HSE06@PBE predicts that a sheet of HfSn3Se8 (space group P-3m1) (3L) has a computed bandgap of 0.82 eV.
PBEsol+SOC gives the (0001) surface of GaP (space group R-3m) (6.4 Å film) a computed bandgap of 1.65 eV. When bulk GaP (zincblende, F-43m) is measured, the band gap is 2.25 eV (indirect).
PBE gives a (0 0 1) slab of Sb3N5 (space group Cmcm) (10.4 Å thin film) a computed bandgap of 0.24 eV.
PBEsol+D3 gives a sheet of SnSSe (space group P2/m) (5 layers) a computed bandgap of 0.71 eV. In the lab, SnSSe (alloy, P-3m1) shows a band gap of 1.59 eV (nanostructure, diffuse reflectance).
B3LYP predicts that HfSi2N4 (space group R3m) has a computed bandgap of 4.15 eV.
TPSS predicts that MgZn2CdO4 (space group Pm) has a computed bandgap of 0.84 eV.
PBEsol predicts that Li2CaSiO4 (space group I-42m) has a computed bandgap of 5.33 eV.
HSE06 predicts that a sheet of SbBr3 (space group C2/m) (2L) has a computed bandgap of 3.06 eV.
HSE06@PBE gives a sheet of AgP2SbSe6 (space group C2) (2L) a computed bandgap of 1.90 eV.
HSE06@PBE gives a (0 1 0) slab of Sn2Ge3S2Te3 (space group Cm) (4.1 Å thin film) a computed bandgap of 1.41 eV.
PBE predicts that the (110) surface of InGaN2 (space group I-42d) (6.8 Å film) has a computed bandgap of 0.80 eV. In experiments on In0.5Ga0.5N (alloy, wurtzite, P63mc), the band gap is 1.75 eV (film, 295 K, optical absorption).
HSE06 gives a (10-11) slab of Si-XII (slab thickness 19.8 Å, H-passivated) a computed bandgap of 0.58 eV. Experimentally, bulk Si (diamond structure, Fd-3m) has a band gap of 1.12 eV.
PBE gives a (11-20) slab of InGa2Al2As5 (space group R3m) (6.1 Å thin film) a computed bandgap of 0.26 eV.
r²SCAN predicts that a (0 0 1) slab of FeB-type HfSi (10.4 Å thin film) has a computed bandgap of 0.00 eV.
SCAN gives a (0 0 1) slab of B20 CoSi (space group P213) (11.0 Å thin film) a computed bandgap of 0.00 eV.
PBEsol predicts that a (111) film of Sc3Al (≈10 Å thick, Sc → Zr substitution at the outermost Sc sites) has a computed bandgap of 0.00 eV.
HSE06 predicts that a sheet of TiSn3S7Se (space group Cm) (2L) has a computed bandgap of 1.32 eV.
rSCAN predicts that zinc-blende SiGe (space group F-43m) has a computed bandgap of 0.78 eV. In the lab, Si0.5Ge0.5 (alloy, amorphous) shows an optical gap of 1.45 eV (film, hydrogenated a-Si,Ge:H, about 50 at.% Ge, glow discharge, Tauc plot).
revPBE+D3(BJ) gives the (110) surface of zinc-blende AlP (space group F-43m) (15.6 Å film) a computed bandgap of 1.30 eV. In the lab, bulk AlP (F-43m) shows a band gap of 2.52 eV.
PBE gives a (0 0 1) slab of WGe2 (space group I4/mmm) (4.1 Å thin film) a computed bandgap of 0.00 eV.
PBE predicts that the (110) surface of zinc-blende HfC (space group F-43m) (5.4 Å film) has a computed bandgap of 0.00 eV.
LAK gives ZrGeTe (space group P4/nmm) a computed bandgap of 0.00 eV. As measured, it has a band gap of 0 eV (tetragonal ZrSiS-type (PbFCl-type), metallic, no gap).
PBEsol gives a (1 0 0) slab of Ga3P2As (space group I-4m2) (3.9 Å thin film) a computed bandgap of 1.68 eV.
PBEsol0 gives InGaO3 (space group R3c) a computed bandgap of 4.07 eV. Experiment gives InGaO3 (β-Ga2O3 type, C2/m) a band gap of 3.3 eV (approximate).
PBEsol predicts that the (100) surface of W2MoSi6 (space group Fmmm) (6.8 Å film) has a computed bandgap of 0.00 eV.
PBEsol gives InB5N6 (space group Cm) a computed bandgap of 0.60 eV.
r²SCAN+D3(BJ)-ATM gives KLaZrSnO6 (space group I4/mmm) a computed bandgap of 4.44 eV.
HSE06 gives Sr2CaF6 (space group P-3m1) a computed bandgap of 9.31 eV.
r²SCAN gives a (100) film of NaAlSi (about 8 Å thick, with Sn for the outermost Al) a computed bandgap of 0.00 eV.
r²SCAN predicts that a sheet of In2SeS (space group R3m) (4 layers) has a computed bandgap of 1.16 eV.
PBE+D3 predicts that a (0001) slab of Lu2O3 (space group P-3m1) (16.9 Å thin film) has a computed bandgap of 3.85 eV. In the lab, bulk Lu2O3 (Ia-3) shows a band gap of 5.79 eV (optical spectra).
PBE0@PBE gives a (11-20) film of Hg2Zn3S5 (about 8 Å thick (on the ordered crystal's own axes), with Te for the outermost S) a computed bandgap of 3.08 eV.